DFT results

According to DFT-PBEsol, titanium orthosilicate (space group #12) (remark: doubtful) has a CBM effective mass of 4.94 m_e.
Measurements on Ir (Fm-3m) find a shear modulus of 214 GPa, a Young's modulus of 527 GPa (dynamic), a C11 of 600 GPa (fcc, single crystal, 298 K) and a C12 of 242 GPa (single crystal, 300 K). According to PW91, face-centered cubic iridium has a density of states within about 0.2 eV of the Fermi energy of 0.965 states/eV per atom, a ⟨v_F⟩ of 7.622 10⁵ m/s, a Voigt–Reuss–Hill shear modulus of 215.5 GPa, an aggregate Young's modulus Y (VRH) of 535.0 GPa, an elastic constant C11 of 574.8 GPa and an elastic constant C12 of 230.1 GPa.
At the DFT-PBE level, ordered Sn₀.₅Si₀.₅O₂ (space group #14) shows a mean Si-site bond distance (CN = 6) of 1.838 Å.
According to DFT-PBEsol, Zn₃Zr (space group #221) (on the lattice of TiZn3) has a density of states within about 0.2 eV of the Fermi energy of 0.595 states/eV per atom, a ⟨v_F⟩ of 4.478 10⁵ m/s, a Voigt–Reuss–Hill shear modulus of 71.67 GPa, an aggregate Young's modulus Y (VRH) of 189.3 GPa, an elastic constant C11 of 226.3 GPa and an elastic constant C12 of 151.2 GPa.
At the DFT (r2SCAN) level, B2 cobalt aluminide (space group #221) shows a density of states within about 0.2 eV of the Fermi energy of 0.351 states/eV per atom and a ⟨v_F⟩ of 3.271 10⁵ m/s.
According to PBE+D3(BJ), AlBP2 (space group P-6m2) (at 3 GPa) has a lattice parameter a of 3.251 Å, a c lattice constant of 24.52 Å, a D_calc of 2.952 g cm⁻³, a mean nearest-neighbour distance of 2.098 Å, a minimum first-shell coordination distance d_min of P of 1.877 Å and a distance from P to its farthest first-shell neighbor of 2.408 Å.
At the PET-OMAD-S+D3(BJ) (machine-learned potential) level, Ge3Si3N8 (space group P-6) shows a volume per atom of 11.2 Å³ per atom.
According to BLYP, half-Heusler BiFeNb has an elastic constant C44 of 26.95 GPa, a Poisson's ratio from the Hill-averaged bulk and shear moduli of 0.348, a longitudinal sound velocity v_l (polycrystalline) of 4.265 km s⁻¹, a transverse sound velocity v_t of the polycrystalline aggregate of 2.057 km s⁻¹ and a Debye temperature Θ_D from the average sound velocity of 254.7 K.
At the DFT-PBEsol level, an ultrathin sheet of bismuth selenide shows an electron affinity χ of 5.10 eV.
At the LAK level, barium iron tantalate (space group #123) shows a net magnetization of 0.50 μB per atom.
At the DFT-PBEsol level, Ge3Si (space group P-6m2) (+3% uniaxial strain along [0001]) (remark: without LO-TO splitting) shows a top zone-centre optical mode of 386 cm⁻¹.
According to DFT (LDA), SnGeSi6 (space group P-42m) (at 2 GPa) (remark: without LO-TO splitting) has a top zone-centre optical mode of 478 cm⁻¹.
At the rev-vdW-DF2 level, AlBAsSb (space group #160) shows a formation enthalpy of 0.25 eV/atom.
At the PET-OMat-S (machine-learned potential) level, Hf2GeSiO8 (space group Pm) (remark: without LO-TO splitting) shows a top zone-centre optical mode of 840 cm⁻¹.
Measurements on CuTi (P4/mmm) find a volume of 14.08 Å³/atom (diffraction). At the EAM (force field) level, CuTi (space group #187) (remark: doubtful: it relaxed to a cell whose proportions differ from the given one's by over 8%) shows a volume per atom of 15.1 Å³ per atom.
At the MACE-MPA-0 (machine-learned potential) level, VTiO₄ (space group #119) (at 16 GPa) shows a volume per atom of 10.7 Å³ per atom.